Formula & Space group & Functional & Result & observed \\
\hline
GaPO$_{4}$ & No. 61 & hybrid DFT (HSE06) & theoretical least direct gap 6.65 eV; density 2.93 g/cm³; energy above competing phases 10 meV/atom & GaPO4 (P3121): band gap 7.1 eV; GaPO4 (trigonal, P3121): density 3.567 g/cm³ \\
PbBaSe$_{2}$ & No. 227 & hybrid DFT (HSE06) & theoretical least direct gap 2.64 eV & - \\
GaAlN2 & Pna21 & hybrid DFT (HSE06) & theoretical least direct gap 4.40 eV & - \\
CsAgTe & Pmma & hybrid DFT (HSE06) & theoretical least direct gap 2.25 eV; theoretical band gap with spin-orbit coupling 2.19 eV & - \\